{"compound": "three-coordinate fluorine with a neighboring tin atom in polar-phase HfO2 at a relative chemical potential Δμ(O) of −2 eV", "method": "VASP (HSE06 single points, Freysoldt)", "optical depth of the first electron [eV]": 3.14, "binding energy [eV]": -0.149}
{"compound": "YTiO2N (21-1) surface", "space_group": "Cc, no. 9", "method": "r²SCAN", "surface energy [J/m²]": 1.46}
{"compound": "BaMgSbF", "space_group": "P4/nmm, no. 129", "method": "r2SCAN+rVV10", "formation energy [eV per atom]": -2.22}
{"compound": "Th3Ga4 (001) surface", "space_group": "P-4m2, no. 115", "method": "GGA-PBE", "surface energy [J/m²]": 1.04}
{"compound": "Tl3TaS4", "space_group": "I-43m, no. 217", "method": "r2SCAN+rVV10", "volume [Å³ per atom]": 28.0, "experiment": "volume = 28.20 Å³/atom (diffraction)"}
{"compound": "Li2TiF6", "space_group": "P-31m, no. 162", "method": "r²SCAN", "hole self-trapping energy [eV]": 1.86, "depth of the self-trapped hole's level [eV]": 4.15, "hole hopping barrier [eV]": 0.18}
{"compound": "H in Al with 2500 ppm Sc at 150 °C", "method": "PBE with harmonic solubility and trapping", "log10 of the apparent Sieverts' constant in mol/(m³ Pa^½)": -7.97}
{"compound": "Na3InCl6", "space_group": "P-31c, no. 163", "method": "r2SCAN+rVV10", "density [g/cm³]": 2.65, "energy above competing phases [meV/atom]": -5, "cohesive energy [eV/atom]": 3.27}